crystal; symmetry; system; functional; volume [Å³ per atom]; lab value
monoclinic AgAuI₂; C2/m; -; B1WC; 31.9; -
cubic LaS₄Sc₃; Pm3̄m; -1.5% (001) biaxial strain; DFT (r2SCAN); 19.6; -
orthorhombic Ga₂Hf₃InRu₆; Immm; -; DFT-PBEsol; 15.4; -
tetragonal BiLi₃S₄; I4̄2m; -; DFT (r2SCAN); 22.4; -
orthorhombic NiO₂Sb; C222₁; -; DFT-PBEsol; 13.3; -
Zn2SeTe; I-42d; -; DFT-PBEsol; 25.0; -
rhombohedral BaBi₂O₆Zr; R3̄; at 4.5 GPa; DFT-PBEsol; 16.2; -
orthorhombic PbRh₂Sn₃; Fmm2; at 6 GPa; DFT (r2SCAN); 19.4; -
tetragonal GeMoNbTi; P4mm; -; hybrid DFT (HSE06); 15.9; -
tetragonal AgPtZr; I4mm; -; hybrid DFT (HSE06); 18.0; -
cubic Nb₃O₈W; Pm3̄m; +1.6% uniaxial deformation along [111]; vdW-DF-cx; 10.3; -
cubic Ca₆Se₈Zr; Fm3̄m; at 4 GPa; PBEsol0; 24.6; -
Li2InGaSe4; I-4; at 3 GPa; DFT (r2SCAN); 23.1; -
monoclinic AsCl₄Sb₃Te₄; Cm; -3% (001) biaxial strain; rVV10; 30.7; -
In3AlAs2Sb2; Cmm2; -; PET-OMAD-S (machine-learned potential); 29.9; -
Pd; Fm-3m; -1.5% biaxial strain in the (111) plane; DFT (LDA); 13.9; unstrained Pd (Fm-3m): volume 14.71 Å³/atom (diffraction)
Al4CS4; Cmc21; -; DFT (LDA); 19.2; -
tetragonal InTi₃; P4/mmm; -; DFT (LDA); 17.1; -
rhombohedral BeCdO₄Zn₂; R3m; -; DFT (r2SCAN); 11.5; -
Tl2TeSeO6F2; Pm; -; SevenNet-l3i5+D3(BJ) (machine-learned potential); 16.9; -
tetragonal CCuNiY₂; P4/mmm; -; optB86b-vdW; 17.5; -
rhombohedral AgNiSrZn; R3m; -; MACE-MPA-0 (machine-learned potential); 22.5; -
trigonal Pb₃Si₂Sn₃; P3m1; -0.5% (0001) biaxial strain; PET-OMat-S (machine-learned potential); 34.3; -
tetragonal Li₂Rb₂SeTe; P4mm; -; DFT-PBEsol; 28.5; -